At the r2SCAN meta-GGA level, the (110) facet of zinc-blende SiGe (17.8 Å film, hydrogen-capped) shows an EA of 3.5 eV.
At the HSE06@PBE level, the (11-20) facet of AlBP2 (space group P3m1) (10.5 Å film) shows an EA of 3.8 eV.
At the SCAN level, a 2D sheet of aurous bromide (space group P42/ncm) (3 layers) shows an EA of 3.7 eV.
According to rev-vdW-DF2, a sheet of SiC (space group P-6m2) (1 layer) has an EA of 2.7 eV. In the lab, SiC (4H, P63mc) shows an electron affinity of 3.55 eV.
According to PBE+D3(BJ), a sheet of BiSbSe2Te (space group R-3m) (2 layers) has an EA of 4.7 eV.
According to DFT (PBEsol), the (110) facet of lithium alanate (space group P-43m) (11.3 Å film) has an EA of 3.4 eV.
At the vdW-DF level, a 2D sheet of Mo2SSe3 (space group P21/m) (2 layers) shows an EA of 4.3 eV.
At the DFT (PBEsol) level, the (111) facet of cuprite red copper oxide (12.2 Å film) shows an EA of 4.3 eV. When Cu2O (cuprite, Pn-3m) is measured, the electron affinity is 3.2 eV.
According to DFT (PBE), the (100) facet of tetragonal zirconium(IV) oxide (14.3 Å film) has an EA of 2.2 eV. When ZrO2 (phase not stated) is measured, the electron affinity is 2.5 eV.
At the DFT (PBEsol) level, the (010) surface of In2Al2N3As (space group Cm) (8.8 Å film) shows an EA of 4.4 eV.
According to HSE06@PBE, a 2D sheet of β-indium(II) selenide (space group P63/mmc) (2 layers) has an EA of 4.4 eV. Measurements on InSe (layered, R3m) find an electron affinity of 4.45 eV (few layers).
At the DFT (PBE) level, the (100) facet of monoclinic yttrium sesquioxide (18.2 Å film) shows an EA of 1.2 eV. As measured, Y2O3 (Ia-3) has an electron affinity of 1.84 eV.
According to DFT (PBEsol), a 2D sheet of WSeTe (remark: doubtful) has an EA of 3.3 eV.
According to PBE+D3(BJ), a 2D sheet of tungsten(IV) sulfide (space group P63/mmc) (1 layer) has an EA of 3.8 eV. Experimentally, WS2 (R3m) has an electron affinity of 3.62 eV (film, 1 layer, inverse photoemission with UPS).
At the HSE06@PBE level, the (11-20) facet of InAlN2 (space group R3m) (8.3 Å film) shows an EA of 4.2 eV.
At the r2SCAN meta-GGA level, the (100) facet of Rb2SiBrI5 (space group I4mm) (7.9 Å film) shows an EA of 4.9 eV.
According to DFT (PBEsol), the (11-20) facet of Pb2SSe (space group R-3m) (4.2 Å film) has an EA of 3.2 eV.
According to PBEsol+D3, a 2D sheet of 2H-stannic sulfide (space group P-3m1) (3 layers) has an EA of 5.2 eV. Experiment gives SnS2 (P-3m1) an electron affinity of 4.16 eV (single crystal, 300 K, slight surface contamination, possible band bending, XPS and IPES).
At the HSE06@PBE level, a 2D sheet of WSSe (space group R3m) (3 layers) (remark: doubtful) shows an EA of 3.0 eV.
At the DFT (PBE) level, the (11-20) surface of In3Al2P3As2 (space group R3m) (4.1 Å film) shows an EA of 3.6 eV.
According to PW91, the (11-20) facet of Si2GeSn (space group P3m1) (6.2 Å film, hydrogen-capped) has an EA of 3.3 eV.
According to DFT (PBE), the (001) surface of rock-salt RbBr (space group Fm-3m) (17.0 Å film) has an EA of 1.7 eV.
At the r2SCAN meta-GGA level, the (110) facet of calcium dihydride (space group Fm-3m) (11.4 Å film) shows an EA of 2.0 eV.
According to DFT (PBE), the (11-20) surface of ScAlN2 (space group P3m1) (6.7 Å film) has an EA of 1.8 eV.
At the PBEsol+D3 level, substitutional chlorine on the oxygen site (ClO) (site 3 of 3) in a sheet of SbAsO4 (1 in 16) (remark: doubtful) shows an EA of 4.8 eV.
According to DFT (PBEsol), the (11-20) facet of ScZnInO4 (space group R3m) (6.8 Å film) has an EA of 3.7 eV.
At the DFT (PBE) level, the (11-20) facet of zinc silicon diphosphide (space group P3m1) (9.5 Å film) shows an EA of 4.8 eV.
At the HSE06 hybrid DFT level, the (11-20) facet of AlBN2 (space group P3m1) (4.3 Å film) shows an EA of 2.6 eV.
At the DFT (PBE) level, the (010) surface of GeSiO4 (space group Cmmm) (12.4 Å film) shows an EA of 5.7 eV.
According to r2SCAN+D4, a 2D sheet of Sb2SeTe2 (space group R3m) (2 layers) (remark: doubtful) has an EA of 4.9 eV.
At the r2SCAN meta-GGA level, a 2D sheet of ZrSSe (space group Cm) (2 layers) (remark: doubtful) shows an EA of 5.3 eV.
At the DFT (PBEsol) level, the (110) facet of cadmium tin diphosphide chalcopyrite (6.3 Å film) shows an EA of 4.9 eV. Measurements on CdSnP2 (chalcopyrite, I-42d) find an electron affinity of 4.41 eV.